{"compound": "fluorite-type TiH2", "system": "at p = 1.5 GPa", "observed": "TiH2 (Fm-3m) at ambient pressure: volume = 7.42 Å³/atom (diffraction)", "method": "BLYP", "atomic volume [Å³ per atom]": 7.4}
{"compound": "trigonal SnIn2Bi3Au3", "space_group": "P3m1", "method": "DFT (PBE)", "D_calc [g/cm^3]": 10.54, "mean nearest-neighbor separation [Å]": 2.931, "unit-cell edge length a [Å]": 4.818, "c [Å]": 12.27, "⟨d_NN⟩ (Bi site, 10-fold coordination) [Å]": 3.320}
{"compound": "AgLaTe2", "space_group": "R-3m", "method": "DFT (PBE)", "directional harmonic mean hole mass ⟨1/m_h*⟩⁻¹ [m_0]": 0.481}
{"compound": "beta-Si3N4", "system": "uniaxial ε_[0001] = +2.4%, ε_⊥ = 0", "method": "DFT (PBE)", "remark": "doubtful", "E_strain [meV per atom]": 9.459}
{"compound": "tetragonal FeRuCe2Si2", "space_group": "P-4m2", "method": "DFT (PBEsol)", "atomic volume [Å³ per atom]": 18.3}
{"compound": "FePt2Ni4", "space_group": "R-3m", "system": "-2.4% biaxial strain in the (0001) plane", "method": "DFT (PBE)", "magnetic moment [μ_B/atom]": 0.84}
{"compound": "monoclinic TaLuO4", "space_group": "P2/c", "method": "HSE06@PBE", "calculated VBM–CBM gap [eV]": 6.30}
{"compound": "InSc3O6", "space_group": "R3", "system": "-2% biaxial strain in the (0001) plane", "method": "DFT (PBE)", "atomic volume [Å³ per atom]": 12.0}
{"compound": "monoclinic ZrHfMg4O8", "space_group": "C2/m", "method": "rVV10", "effective mass of electrons [m_0]": 1.17}
{"compound": "L12 ZnPt3", "method": "DFT (PBEsol)", "incompressibility [GPa]": 248}
{"compound": "orthorhombic NbV2TiSi8", "space_group": "Pmm2", "system": "ε_biax = -1% in the (001) plane", "method": "DFT (PBE)", "atomic volume [Å³ per atom]": 13.8}
{"compound": "Mg3ZnO4", "space_group": "Pm-3m", "method": "DFT (PBEsol)", "calculated VBM–CBM gap [eV]": 2.20}
{"compound": "orthorhombic Sn3SrBa2O9", "space_group": "Cmmm", "method": "DFT (PBE)", "remark": "doubtful", "directional harmonic mean hole mass ⟨1/m_h*⟩⁻¹ [m_0]": 0.989}
{"compound": "Ba2ZrSnO6", "space_group": "Fm-3m", "system": "+1.2% shear strain between [001] and [110]", "method": "DFT (PBEsol)", "static k value": 28.7}
{"compound": "orthorhombic SnIr2Mn2Si", "space_group": "Pmn21", "method": "DFT (PBE)", "magnetic moment [μ_B/atom]": 1.25}
{"compound": "PF5", "space_group": "P63/mmc", "system": "on the lattice of AsF5", "method": "optB88-vdW", "remark": "doubtful", "directional harmonic mean hole mass ⟨1/m_h*⟩⁻¹ [m_0]": 9.181}
{"compound": "Co2AlSb", "space_group": "Pmn21", "method": "DFT-LDA", "remark": "doubtful: it includes the strain energy of another functional's geometry", "ΔE_f [eV/atom]": -0.17}
{"compound": "ScAl2Sb3", "space_group": "P-6m2", "method": "DFT (r2SCAN)", "calculated VBM–CBM gap [eV]": 0.00}
{"compound": "tetragonal PbBi2Ba", "space_group": "P4/mmm", "method": "WC", "ΔE_f [eV/atom]": -0.50}
{"compound": "SnO", "space_group": "Pmn21", "observed": "SnO (tetragonal, PbO (red) type, P4/nmm): density = 6.25 g/cm³", "method": "PBE+D3(BJ)", "D_calc [g/cm^3]": 6.032, "mean nearest-neighbor separation [Å]": 2.153, "unit-cell edge length a [Å]": 3.351, "lattice constant b [Å]": 5.721, "c [Å]": 3.869, "smallest separation between any tin atom and another atom [Å]": 2.153}
{"compound": "B2 PdMg", "method": "SCAN", "incompressibility [GPa]": 114}
{"compound": "trigonal Mg3H4O5", "space_group": "P-3m1", "system": "-1% strain applied along the [1-100] axis", "method": "rev-vdW-DF2", "atomic volume [Å³ per atom]": 8.3}
{"compound": "trigonal Cd3HgS3Se", "space_group": "P3m1", "method": "PBEsol+SOC", "remark": "doubtful: it includes the strain energy of another functional's geometry", "ΔE_f [eV/atom]": -0.49}
{"compound": "hcp Sc", "space_group": "P63/mmc", "method": "PBEsol+SOC", "N(E) within ~0.2 eV of E_F [states/eV per atom]": 1.913, "average band velocity magnitude at E_F [10⁵ m/s]": 2.447}
{"compound": "ordered MoS0.5Se1.5", "system": "sheet, both in-plane lattice constants changed by +2.25%", "method": "DFT-LDA", "calculated VBM–CBM gap [eV]": 1.34}
{"compound": "MnCoPtNi", "space_group": "Pmmm", "system": "+4.5% biaxial strain in the (001) plane", "method": "PET-OMat-S (machine-learned potential)", "atomic volume [Å³ per atom]": 13.1}
{"compound": "trigonal Al2Ta5TiC4", "space_group": "P3m1", "method": "DFT-LDA", "ΔE_f [eV/atom]": -0.67}
{"compound": "monoclinic Ni2Co2GeSi3", "space_group": "Pm", "method": "SevenNet-l3i5 (machine-learned potential)", "atomic volume [Å³ per atom]": 12.3}
{"compound": "rhombohedral Zn2CdMg2O5", "space_group": "R3m", "method": "MACE-MPA-0 (machine-learned potential)", "lowest ω_opt(Γ) (< 0 if imaginary) [cm^-1]": 46.13}
{"compound": "trigonal TaNBr", "space_group": "P3m1", "system": "at p = 3 GPa", "method": "PBE+D3(BJ)", "atomic volume [Å³ per atom]": 16.4}
{"compound": "pyrite-type PtSb2", "space_group": "Pa-3", "system": "+3% biaxial strain in the (001) plane", "observed": "unstrained PtSb2 (Pa-3): volume = 22.28 Å³/atom (diffraction)", "method": "PET-OMat-S (machine-learned potential)", "atomic volume [Å³ per atom]": 24.3}
{"compound": "rhombohedral ordered Zr0.8Hf0.2O2", "space_group": "R-3m", "system": "ε_biax = +1% in the (0001) plane", "method": "PET-OMAD-S (machine-learned potential)", "atomic volume [Å³ per atom]": 10.9}